1. ordered CdSiP0.5As1.5 (space group C2, #5), silver at the cadmium position (Ag(Cd)), site fraction 1/8: DFT-r2SCAN lattice constant a 12.14 Å, lattice constant b 5.899 Å, lattice constant c 5.855 Å, mean distance from the doped site to its 4 nearest neighbours 2.566 Å, change in volume per atom -0.581 %
2. Sr2ScZrO6 (space group C2/m), N substituting for O (3-fold site), 1 in 18: DFT-r2SCAN lattice constant a 10.04 Å, lattice constant b 5.812 Å, lattice constant c 5.819 Å, mean distance from the doped site to its 2 nearest neighbours 2.177 Å, change in volume per atom 0.473 %
3. Zr4O (space group Pm-3m, #221), carbon at the oxygen position (C(O)), site fraction 1/7: DFT-r2SCAN lattice constant a 4.560 Å, mean distance from the doped site to its 6 nearest neighbours 2.278 Å, change in volume per atom 0.695 %
4. La6IrCoPt2 (space group R3): DFT-r2SCAN lattice constant a 7.277 Å, lattice constant c 19.94 Å
5. ordered Hf0.75Ti0.25S2 (space group R-3m, #166): HSE06+D3 lattice constant a 7.129 Å, lattice constant c 18.30 Å, density 5.195 g/cm³, mean distance to the nearest neighbour 2.473 Å, mean spacing of the layers 6.099 Å
6. stannite Cu2CdSnS4 (space group I-42m), Ca substituting for Cu, 1 in 8: DFT-r2SCAN lattice constant a 5.648 Å, lattice constant c 11.12 Å, mean distance from the doped site to its 4 nearest neighbours 2.664 Å, change in volume per atom 4.583 %
7. ZrNi6Al (space group P4/mmm), Cu substituting for Ni (next to 4 Al and 8 Ni), 1 in 24: DFT-r2SCAN lattice constant a 3.675 Å, lattice constant c 7.047 Å, mean distance from the doped site to its 12 nearest neighbours 2.526 Å, change in volume per atom 0.295 %
8. epsilon-TaN (space group P-62m, #189): DFT-r2SCAN lattice constant a 5.201 Å, lattice constant c 2.909 Å [measured: a = 5.191, c = 2.906 Å (ε, hexagonal)]
9. Ni4Pt3Fe6Mn (space group P4mm, #99), cobalt at the iron position (Co(Fe)) (site 4 of 6), 8.33% Co substitution: DFT-r2SCAN lattice constant a 2.668 Å, lattice constant c 24.68 Å, mean distance from the doped site to its 12 nearest neighbours 2.613 Å, change in volume per atom -0.450 %
10. BeTe (space group F-43m, #216), bromine at the tellurium position (Br(Te)), site fraction 1/27: DFT-r2SCAN lattice constant a 5.652 Å, mean distance from the doped site to its 4 nearest neighbours 2.561 Å, change in volume per atom -0.352 %
11. Ti2C (space group P-3m1, #164): DFT-r2SCAN lattice constant a 3.059 Å, lattice constant c 4.915 Å, density 4.491 g/cm³, mean distance to the nearest neighbour 2.113 Å, shortest distance between two atoms 2.113 Å
12. zircon-type ZrSiO4, rhodium at the silicon position (Rh(Si)), site fraction 1/6: DFT-r2SCAN lattice constant a 6.646 Å, lattice constant c 6.109 Å, mean distance from the doped site to its 4 nearest neighbours 1.843 Å, change in volume per atom 2.691 %
13. HgI2Cl (space group P1, #1), selenium at the iodine position (Se(I)) (site 3 of 4), site fraction 1/16: r2SCAN+D3(BJ) lattice constant a 6.734 Å, lattice constant b 7.101 Å, lattice constant c 7.516 Å, mean distance from the doped site to its nearest neighbour 2.450 Å, change in volume per atom -2.086 %
14. ordered Mg0.5Zn1.5SnO4 (space group Imm2, #44): DFT-r2SCAN lattice constant a 6.019 Å, lattice constant b 6.229 Å, lattice constant c 8.681 Å
15. TaLaO4 (space group Cmc21, #36), selenium at the oxygen position (Se(O)) (site 4 of 4), 6.25% Se substitution: DFT-HSE06 lattice constant a 3.907 Å, lattice constant b 15.45 Å, lattice constant c 5.735 Å, mean distance from the doped site to its 2 nearest neighbours 2.551 Å, change in volume per atom 5.290 %
16. MoLuRa2O6 (space group I4/mmm, #139), selenium at the oxygen position (Se(O)), site fraction 1/18: DFT-r2SCAN lattice constant a 5.977 Å, lattice constant c 8.756 Å, mean distance from the doped site to its 2 nearest neighbours 2.516 Å, change in volume per atom 5.340 %
17. Au3Cd5 (space group C2/c): DFT-r2SCAN lattice constant a 12.03 Å, lattice constant b 10.77 Å, lattice constant c 5.467 Å
18. Zr7Te (space group Fm-3m, #225): DFT-r2SCAN lattice constant a 8.973 Å
19. ordered Mg0.5Zn0.5S0.75Se0.25 (space group R3m, #160), lithium at the zinc position (Li(Zn)) (next to 4 S), site fraction 1/8: DFT-r2SCAN lattice constant a 3.930 Å, lattice constant c 39.26 Å, mean distance from the doped site to its 4 nearest neighbours 2.421 Å, change in volume per atom 0.032 %
20. Ni2Mg (space group Fd-3m, #227), manganese at the nickel position (Mn(Ni)), site fraction 1/16: DFT-PBEsol lattice constant a 6.750 Å, mean distance from the doped site to its 6 nearest neighbours 2.359 Å, change in volume per atom 0.940 %
21. TaAlPb2O6 (space group Fm-3m, #225), scandium at the aluminum position (Sc(Al)), site fraction 1/4: DFT-PBEsol lattice constant a 7.908 Å, mean distance from the doped site to its 6 nearest neighbours 2.044 Å, change in volume per atom 3.098 %
22. LiZn2AlO4 (space group I-42m): DFT-r2SCAN lattice constant a 4.483 Å, lattice constant c 8.678 Å
23. orthorhombic MgSiN2, boron at the silicon position (B(Si)), site fraction 1/8: DFT-r2SCAN lattice constant a 5.239 Å, lattice constant b 6.423 Å, lattice constant c 4.943 Å, mean distance from the doped site to its 4 nearest neighbours 1.611 Å, change in volume per atom -1.920 %
24. CuAl2-type Ta2Ni (space group I4/mcm), V substituting for Ni, 1 in 8: DFT-r2SCAN lattice constant a 6.208 Å, lattice constant c 4.869 Å, mean distance from the doped site to its 10 nearest neighbours 2.630 Å, change in volume per atom 1.155 %
25. Ti3Se (space group I-4): DFT-r2SCAN lattice constant a 10.17 Å, lattice constant c 5.024 Å, density 5.692 g/cm³, mean distance to the nearest neighbour 2.569 Å, shortest distance between two atoms 2.556 Å
26. C54 TiSi2: DFT-r2SCAN lattice constant a 4.779 Å, lattice constant b 8.226 Å, lattice constant c 8.523 Å [measured: a = 4.8, b = 8.27, c = 8.55 Å (quoted from Rosenkranz and Frommeyer, on the paper's own axes)]
27. ZrSe3 (space group P21/m, #11), ruthenium at the zirconium position (Ru(Zr)), site fraction 1/8: r2SCAN+rVV10 lattice constant a 5.486 Å, lattice constant b 3.712 Å, lattice constant c 9.478 Å, mean distance from the doped site to its 8 nearest neighbours 2.689 Å, change in volume per atom -0.800 %
28. AlAgS2 (space group R-3m, #166): DFT-r2SCAN lattice constant a 3.529 Å, lattice constant c 21.86 Å, density 4.203 g/cm³, mean distance to the nearest neighbour 2.372 Å, shortest distance between two atoms 2.360 Å [measured: AlAgS2 (chalcopyrite, I-42d): density 3.94 g/cm³]
29. AlTlFr2F6 (space group Fm-3m, #225), germanium at the aluminum position (Ge(Al)), 25% Ge substitution: DFT-r2SCAN lattice constant a 9.202 Å, mean distance from the doped site to its 6 nearest neighbours 1.964 Å, change in volume per atom 2.251 %
30. Al4FeLa (space group Pmma, #51): DFT-r2SCAN lattice constant a 7.678 Å, lattice constant b 4.069 Å, lattice constant c 7.016 Å, density 4.587 g/cm³, mean distance to the nearest neighbour 2.553 Å, shortest distance between two atoms 2.311 Å
31. HgAg3 (space group Pm-3m, #221): DFT-r2SCAN lattice constant a 4.185 Å
32. SrCO3 (space group Ama2, #40): DFT-r2SCAN lattice constant a 8.934 Å, lattice constant b 6.679 Å, lattice constant c 4.701 Å